Computed values

formula, space group, case, method, remark, result, measured
MnP-type PtGe, Pnma, -, WC, doubtful: it includes the strain energy of another functional's geometry, energy of formation -0.45 eV/atom, formation enthalpy -90.79 kJ/mol (direct synthesis calorimetry)
SiO2 (silica), C2, "silver atom occupying a silicon lattice site (site 2 of 3), on 1 of 8 sublattice sites", PBE, -, net spin moment of the cell 1 μB; largest spin moment on one atom 0.141 μB, -
CoMn (11-20) surface, P-6m2, d_slab = 7.3 Å, PBEsol, doubtful, mean distance to the nearest neighbour 2.328 Å; distance between the film's outermost nuclei 5.918 Å; shortest distance between two atoms 2.311 Å, -
GdCl3, P63/m, "(0001) surface, 8.1 Å film", PBE, -, electron affinity 5.50 eV, -
NbTiGe2, Cmmm, "(010) surface, 9.5 Å film", PBEsol, -, density of states within about 0.2 eV of the Fermi level 0.700 states/eV per atom, -
Ti2Zr2Te5Se3, -, two-dimensional crystal, PET-OMat-S (machine-learned potential), -, energy of mixing from ZrTiSe4 and ZrTiTe4 as such sheets 6.032 meV/atom, -
SrPbTi2O6, P4mm, -, PBE, -, volume 12.9 Å³/atom, -
rock-salt CsCl, Fm-3m, "neutral Cl interstitial, 32-atom cell", PBEsol, -, largest shift of a host atom 0.218 Å, -
WMo, P4/mmm, -, PET-OMAD-S (machine-learned potential), -, volume 15.5 Å³/atom, -
rhombohedral Bi2Se3, R-3m, -, PBE+D3(BJ), -, lattice constant a 4.144 Å; lattice constant c 28.42 Å, "a = 4.129, c = 28.6 Å (C33)"
Ga2TeSe, P3m1, "sheet, 4 layers", HSE06@PBE, -, electron affinity 3.81 eV, -
Ag2GeS3, Cmc21, "(100) surface, 17.5 Å film", HSE06@PBE, -, calculated smallest direct gap 1.924 eV, "bulk Ag2GeS3 (Cmc21): smallest direct gap 2.13 eV (powder, UV-vis diffuse reflectance)"
NiPdGe2 (010) surface, P2_1/m, d_slab = 7.0 Å, PET-OMat-S (machine-learned potential), -, surface energy 1.12 J/m2, -
L12 TaCo3, Pm-3m, -, r²SCAN, -, calculated band gap 0.00 eV, -
Ca2SiCO6, R32, -, PBE, -, mean electron mass 0.72 m_e, -
zinc-blende gallium phosphide, F-43m, -, PBEsol, doubtful, elastic constant C11 134.4 GPa; elastic constant C12 60.05 GPa; Poisson's ratio (Hill average) 0.241; longitudinal speed of sound in a polycrystal 6.114 km/s, "C11 141.2 GPa (cubic ZnS structure), C12 62.03 GPa, Poisson's ratio 0.31 (single crystal), longitudinal speed of sound 6.32 km/s (298 K)"